PBEsol gives MgZrRuAg (space group P4mm, tetragonal) a K_0 of 105 GPa.
PET-OMAD-S (machine-learned potential) predicts that CaMg2Bi2 (space group P-3m1) (-1.5% biaxial strain in the (0001) plane) has an average volume per atom of 29 Å^3/atom. Measurements on unstrained CaMg2Bi2 (P-3m1) find a volume of 29.76 Å³/atom (diffraction).
LDA predicts that Co (space group R-3m) has an average volume per atom of 10 Å^3/atom. Experiment gives Co (Fm-3m) a volume of 11.13 Å³/atom (diffraction).
PBEsol gives Sn₆SiO₈ (space group F4̄3m, cubic) (pressure: 7.5 GPa) (remark: without LO-TO splitting) a top zone-centre optical mode of 906 cm-1.
r2SCAN gives Bi2Se3 (space group P21/m) (-4.5% biaxial strain in the (100) plane, other dimensions held) a ΔE vs. the undeformed cell of 34.15 meV atom⁻¹ and an avg. in-plane stress (+ = tension) of -4.210 GPa.
r2SCAN predicts that MnAu₂ (space group I4/mmm, tetragonal) has an electronic density of states near the Fermi level (within about 0.2 eV) of 0.319 states/eV per atom, a DOS spin polarization near E_F of -14.46 % and a largest local spin magnetic moment μ_spin of 4.213 Bohr magnetons. When it is measured, the ordered moment is 3 μB (CaC2 type, for Mn).
r2SCAN+rVV10 predicts that GaAl₃As₃Sb (space group Cm, monoclinic) (remark: doubtful: it includes the strain energy of another functional's geometry) has a formation energy per atom of -0.5 eV per atom.
PBEsol gives PdNiAuIn (space group Pmmm) (-3% biaxial strain in the (001) plane) a lowest optical phonon frequency at Γ (imaginary shown as negative) of 90.86 cm-1.